Calculated properties

PET-OMat-S (machine-learned potential) predicts that AlGaPSb (#160) (+1.5% biaxial strain in the (10-10) plane) (remark: without LO-TO splitting) has a highest optical phonon frequency at Γ of 361 cm⁻¹. MS2 gives silver monoiodide (#225) (remark: without LO-TO splitting) a highest optical phonon frequency at Γ of 64 cm⁻¹. Experiment gives AgI (P63mc) a highest zone-centre phonon of 112 cm⁻¹ (nanostructure, Raman scattering).